First-principles data

NiCoSi4 (R-3m, no. 166), neutral Va_Si (10-fold site), 24-atom host supercell by WC => density of states within about 0.4 eV of the Fermi level 0.299 states/eV per atom
TiO2 (C2221), F substituting for O (site 3 of 3), 1 in 24 by DFT-PBEsol (remark: doubtful: it includes the strain energy of another functional's geometry) => substitution energy 0.69 eV
ZnLaSbS (P4/nmm, no. 129), Zr_La, 1 out of 8 by DFT (r2SCAN) => lattice constant a 4.598 Å, lattice constant c 9.557 Å, mean distance from the doped site to its 4 nearest neighbours 2.494 Å, change in volume per atom -1.484 %
BiInAg(100) (Imm2, no. 44), 4.8-Å-thick slab by PET-OMat-S (machine-learned potential) => surface energy 0.41 J/m²
PtZrS2Se2 (Pm, no. 6), 2D slab, 1L by PBE+D3(BJ) => formation energy -0.78 eV per atom
C15 Rh2Y, neutral H_i, 24-atom host supercell by DFT-PBEsol => density of states within about 0.4 eV of the Fermi level 0.679 states/eV per atom
Mo2NbTi(010) (Imm2, no. 44), 8.9-Å-thick slab by MACE-MPA-0 (machine-learned potential) => surface energy 2.42 J/m²
FeCr4CuS8 (F-43m, no. 216), P_S (next to 3 Cr and 1 Cu), x_P = 12.5% by DFT-PBEsol (remark: not the ground state) => density of states within about 0.4 eV of the Fermi level 0.542 states/eV per atom, spin polarisation near the Fermi level -6.75 %, net spin moment of the cell 13.46 μB, largest spin moment on one atom 2.821 μB
Al2PAs (R3m, no. 160), neutral As_P, biaxially strained by +1.2% in the (0001) plane ({111} in cubic notation), cell of 52 atoms, elemental reference states by DFT-PBEsol => formation energy 0.23 eV
TaSi3C2Ge2 (Cm, no. 8) by DFT-PBE => density of states within about 0.4 eV of the Fermi level 0.250 states/eV per atom
SnTiS3Se (P3m1, no. 156), Sb_Se, 1 out of 4 by r2SCAN+D3(BJ) (remark: doubtful) => substitution energy 2.04 eV
hexagonal cesium nickel fluoride (P6_3/mmc, no. 194) by DFT-PBEsol => largest spin moment on one atom 1.617 μB [experiment: ordered moment 2.26 μB (for Ni, neutron diffraction)]
MnMgTe2 (P-4m2, no. 115), Ag_Mn, 1 out of 8 by DFT-PBEsol => net spin moment of the cell 4 μB, largest spin moment on one atom 4.331 μB
AlGaInN3 (Cm, no. 8), Cd_In (site 2 of 2), 1 out of 6 by DFT (LDA) (remark: doubtful: the moment doesn't fit the electron count, so bands are partly filled on this k-mesh) => net spin moment of the cell 0.894 μB, largest spin moment on one atom 0.294 μB
hexagonal zinc telluride (P6_3mc, no. 186), at a (0001) biaxial strain of +1% by DFT-PBE => calculated widest gap near the Fermi level 1.100 eV, calculated gap between filled and empty levels 1.100 eV [experiment: ZnTe (P63mc): band gap 2.3 eV (nanostructure, micro-photoluminescence of single nanowires at room temperature)]
AlBN2 (R3m, no. 160) by DFT (r2SCAN) => calculated smallest direct gap 4.619 eV
B3NP2 (Imm2), (100) surface, 7.5 Å film by DFT-PBEsol => surface energy 1.35 J/m²
Al2NP (R-3m), C substituting for N, 1 in 7 by DFT (r2SCAN) => density of states within about 0.4 eV of the Fermi level 0.151 states/eV per atom
NbSiC2(11-20) (R3m, no. 160), 4.8-Å-thick slab by DFT-PBE => work function 4.24 eV
MoWSe2Te2 (P3m1, no. 156), neutral Se_W, 24-atom cell, chemical potentials of the pure elements by PET-OMat-S (machine-learned potential) (remark: doubtful: it includes the strain energy of another functional's geometry) => formation energy 3.21 eV
GeSSe (P3m1), sheet, 2 layers by PBE+D3(BJ) (remark: doubtful) => work function 5.48 eV
GaFe3, slab cut parallel to the (111) plane, ≈8 Å thick, Fe → Pt substitution at the outermost Fe sites by RPBE => density of states within about 0.2 eV of the Fermi level 0.679 states/eV per atom, spin polarisation near the Fermi level -39.07 %, largest spin moment on one atom 2.611 μB
KMgP (Cmme), neutral Cu interstitial, under -4.5% of biaxial strain in the (110) plane (on the ordered crystal's own axes), 24-atom cell by AM05 => largest spin moment on one atom 0.219 μB
BiSb3Te6 (Cm, no. 8), neutral Va_Te (site 2 of 6), 30-atom host supercell by DFT (LDA) => calculated gap between filled and empty levels 0.080 eV